Computed values

According to r²SCAN0, NH4Cl phase III has a calculated least direct gap of 7.60 eV.

According to DFT (PBEsol), KLuW2O8 (C2/c) has a formation energy of -2.6 eV per atom.

According to revPBE, AlB2-type MgB2 has an isotropic shear modulus of 115 GPa, an isotropic Young's modulus of 272 GPa, an isotropic Poisson's ratio of 0.182, an elastic constant C11 of 411 GPa, an elastic constant C12 of 55.7 GPa and an elastic constant C13 of 32.7 GPa. In the lab, it shows a shear modulus of 115.6 GPa (polycrystal, 295 K, resonant ultrasound spectroscopy), a Young's modulus of 273.5 GPa (ceramic, resonant ultrasound spectroscopy) and a Poisson's ratio of 0.183 (ceramic, resonant ultrasound spectroscopy).

At the rVV10 level, Ta2NiS5 (Cmcm) shows a calculated band gap of 0.0 eV. Experiment gives it a band gap of 0.27 eV (orthorhombic layered Cmcm, single crystal, infrared spectroscopy).

At the PBE0 level, CaC2 (I4/mmm) shows a calculated band gap of 3.4 eV.

According to RPBE, ordered GaSn0.5Ge0.5S3 (Fdd2) has a lattice constant a of 7.434 Å, a lattice constant b of 46.970 Å and a lattice constant c of 12.508 Å. Experiment gives it a = 7.229, b = 45.366, c = 11.607 Å (298 K, diffraction, on the paper's own axes).

According to PET-OMAD, Reuss's bound at 300 K, on a structure that the potential relaxed and DFT didn't, C16 Zr2Ni (I4/mcm) has a bulk modulus of 112 GPa. As measured, it has a bulk modulus of 119 GPa (CuAl2 (C16) type, extrapolated to 0 K).

At the DFT (PBE) level, perovskite YTiO3 (Pnma) (remark: the same as without the splitting, since it is a metal in PBE) shows a highest phonon at Γ with LO-TO splitting of 507 cm⁻¹.

According to r²SCAN+rVV10, KEuSiS4 (P21) has a lattice constant a of 6.516 Å, a lattice constant b of 6.641 Å, a lattice constant c of 8.482 Å and a cell angle β of 107.75 degrees.

According to HSE06+D3, CeAl2 (Fd-3m) has a spin moment of Ce of 1.07 μB. Experiment gives it an ordered moment of 0.53 μB (for Ce).

According to r²SCAN-L, B2 CoAl (Pm-3m) has a formation energy of -0.6 eV per atom. Measurements on it find a formation enthalpy of -110 kJ/mol.

At the rVV10 level, huntite-type GdFe3(BO3)4 shows a formation energy of -2.2 eV per atom.

At the revTPSS level, LaCu2 (P6/mmm) shows a volume of 20 Å³ per atom. Experimentally, it has a volume of 20.76 Å³/atom (diffraction).

According to revPBE, double perovskite Ba2GdNbO6 (I4/m) has a magnetic moment of 0.7 μB per atom.

According to BLYP, NbN (Fm-3m) has a lattice constant a of 4.479 Å. In the lab, it shows a = 4.39 Å (δ, cubic).

According to r²SCAN0, Lu5Sn3 (P63/mcm) has a formation energy of -0.8 eV per atom.

At the BLYP level, Heusler Ni2MnSn shows a spin moment of Ni of 0.23 μB and a spin moment of Mn of 3.58 μB.

According to revPBE+D3, Ti2GaN (P63/mmc) has a lattice constant a of 2.956 Å and a lattice constant c of 13.117 Å. In experiments on it, a = 3 Å (hexagonal).

At the HSE06 with spin-orbit coupling level, wurtz-stannite Li2CdGeS4 (single point on the r2SCAN geometry) shows a calculated band gap of 3.5 eV. Experiment gives it a band gap of 3.15 eV.

According to revPBE, MgTe2O5 (Pbcn) has a formation energy of -1.3 eV per atom.

According to RPBE, NaInTe2 (I4/mcm) has a volume of 34 Å³ per atom. Experimentally, it has a volume of 31.53 Å³/atom (diffraction).

At the DFT (PBE) level, TiCl4 (P21/c) (remark: it relaxed far from the starting structure) shows a volume of 42 Å³ per atom. When TiCl4 (P21/c) is measured, the volume is 29.62 Å³/atom (150 K, diffraction).

At the B3LYP level, Fe2Mo3O8 (P63mc) shows a spin moment of Fe of 3.44 μB and a spin moment of Mo of 0.01 μB. When it is measured, the ordered moment is 4.61 μB (hexagonal polar, for Fe, 1.7 K, neutron powder diffraction).

At the optB86b-vdW level, stibnite Sb2S3 shows a bulk modulus of 31 GPa. In experiments on it, the bulk modulus is 26.9 GPa (pressure-volume equation of state).